First-principles data

According to LDA, ordered W0.25Mo0.75S2 (P-6m2) (+2% biaxial strain in the (0001) plane) has an electron band mass of 0.62 m_e. According to AM05, Li4AsH (I41/a) has an electron band mass of 0.31 m_e. According to HSE06@PBE, Li2Na3Ag3Se4 (Cm) has a computed direct band gap of 1.080 eV. At the PBE level, cubic perovskite LaAlO3 shows a ρ of 6.418 g cm⁻³, a ⟨d_NN⟩ of 2.063 Å, a cell length a of 3.811 Å and a ⟨d_NN⟩ (La site, 12-fold coordination) of 2.695 Å. In the lab, it shows a = 3.79 Å (perovskite, cubic perovskite cell). In the lab, LaAlO3 (perovskite, R-3c) shows a density of 6.532 g/cm³ (from unit-cell volume). At the PET-OMat-S (machine-learned potential) level, PtCuAl (P3m1) shows a VRH shear modulus G of 48.47 GPa, a Young's modulus E in the Hill approximation of 130.7 GPa, a C11 of 192.8 GPa, a C12 of 110.0 GPa, a C13 of 108.8 GPa and a C33 of 265.1 GPa. According to Stillinger-Weber (force field), ordered Cd0.6Hg0.4Te (R3m) has a VRH shear modulus G of 17.61 GPa, a Young's modulus E in the Hill approximation of 46.43 GPa, a C11 of 68.18 GPa, a C12 of 30.88 GPa, a C13 of 28.48 GPa and a C33 of 70.44 GPa. According to PBEsol, PbZnSeTe (R3m) has a density of electronic states g(E) within roughly 0.2 eV on either side of the Fermi level of 0.103 states/eV per atom. According to PBE, BaCa2PbO (P4/mmm) (+1% biaxial strain in the (100) plane, other dimensions held) (remark: without LO-TO splitting) has a highest Γ-point phonon frequency of 267 cm^-1. According to PBEsol, Ba2CuTeSe6 (I4/m) has an E_form of -0.83 eV/atom. At the PBEsol level, ZrMoSi4 (P2) shows an E_form of -0.59 eV/atom. According to rev-vdW-DF2, GaB3N3P (Pmm2) (remark: doubtful) has a m_h* (harmonic average over directions) of 0.620 m_e. At the PBEsol level, Al8As7Sb (Pm) (remark: doubtful) shows an electron band mass of 0.15 m_e. At the PBEsol level, GaNbO4 (Cmmm) (+1.5% biaxial strain in the (001) plane) shows a computed direct band gap of 1.509 eV. At the SevenNet-l3i5 (machine-learned potential) level, Mn3Co (Cmmm) shows a V/N of 10.9 Å³/atom. According to PBEsol, InAlO3 (C2/m) has a cell length a of 11.20 Å, a b lattice parameter of 3.055 Å, a unit-cell edge length c of 6.572 Å, a ρ of 5.780 g cm⁻³, a ⟨d_NN⟩ of 1.927 Å and a ∠(a, c) of the conventional cell of 104.2 degrees. At the revPBE level, TiCoNiSi3 (R3m) shows a density of electronic states g(E) within roughly 0.2 eV on either side of the Fermi level of 0.461 states/eV per atom. According to LDA, H4SnN2F2 (C2/m) (+1.5% shear strain between [001] and [010]) (remark: doubtful) has a m_h* (harmonic average over directions) of 0.964 m_e. According to PBE, ordered Sn0.5Si0.5O2 (P21) (at 7.5 GPa) has a computed VBM–CBM gap of 2.18 eV. According to LDA, NdSe (Fm-3m) (on the lattice of NdTe) has a density of electronic states g(E) within roughly 0.2 eV on either side of the Fermi level of 3.242 states/eV per atom, an average electron speed at the Fermi level of 0.572 10⁵ m/s, a spin polarization P close to the Fermi level of 95.02 % and a maximum site-projected spin moment of 3.964 μB. Experimentally, unstrained NdSe (cubic, Fm-3m) has an ordered moment of 1.57 μB (for Nd, 4.2 K). At the PBE level, ThCr2Si2-type KNi2Se2 (I4/mmm) (at 1.5 GPa) shows a V/N of 19.8 Å³/atom. Experimentally, KNi2Se2 (I4/mmm) at ambient pressure has a volume of 20.49 Å³/atom (diffraction). According to PBE, Fe2CoPd (P4/mmm) (+1.6% uniaxial strain along [100], other dimensions held) has a density of electronic states g(E) within roughly 0.2 eV on either side of the Fermi level of 0.712 states/eV per atom, an average electron speed at the Fermi level of 3.371 10⁵ m/s, a spin polarization P close to the Fermi level of -59.83 %, a maximum site-projected spin moment of 2.894 μB, a total energy per atom referenced to zero strain of 2.448 meV per atom and a tension-positive uniaxial stress of 4.132 GPa. At the r2SCAN level, CSi9 (Cm) shows a shortest Si–neighbor distance in the first coordination shell of 1.925 Å and a longest Si bond length in the first coordination shell of 2.377 Å. At the LDA level, ordered TlCl0.5Br0.5 (P4mm) (on the lattice of Cs2ClBr) shows a computed direct band gap of 2.170 eV. At the PBEsol level, Ag2Cu2Al (R3m) (+3.6% uniaxial strain along [0001], other dimensions held) (remark: doubtful) shows a tension-positive uniaxial stress of 6.493 GPa. At the LDA level, ordered Si0.5Ge0.5 (Cm) (at 2 GPa) shows a computed VBM–CBM gap of 0.00 eV. Measurements on Si0.5Ge0.5 (alloy, amorphous) find an optical gap of 1.45 eV (film, hydrogenated a-Si,Ge:H, about 50 at.% Ge, glow discharge, Tauc plot). According to PET-MAD-S 1.6 (machine-learned potential), Rb2ClBr (P4mm) has a V/N of 32.9 Å³/atom. According to HSE06@PBE, a 2D sheet of ordered Cd0.5Zn0.5Cl2 (+3.6% biaxial strain in its plane) has an ionisation energy of 8.96 eV. At the optB88-vdW level, GeSc2Se2Te2 (P1) (remark: doubtful: it includes the strain energy of another functional's geometry) shows an E_form of -0.99 eV/atom. At the PW91 level, InAlSe3 (R-3c) (remark: doubtful: it includes the strain energy of another functional's geometry) shows an E_form of -0.54 eV/atom. According to SCC-DFTB (tight binding), R8 Si (R-3) (+1% uniaxial strain along [0001]) has a V/N of 18.3 Å³/atom. In experiments on unstrained Si (Fd-3m), the volume is 20.02 Å³/atom (diffraction). At the PET-OMat-S (machine-learned potential) level, W2VS4Se2 (Cm) (remark: doubtful: it includes the strain energy of another functional's geometry) shows an E_form of -0.74 eV/atom. At the PBE level, Hf5Al2C3 (R-3m) shows a cell length a of 3.284 Å, a unit-cell edge length c of 51.10 Å, a ρ of 10.26 g cm⁻³, a ⟨d_NN⟩ of 2.411 Å, a shortest Hf–neighbor distance in the first coordination shell of 2.230 Å and a longest Hf bond length in the first coordination shell of 2.349 Å.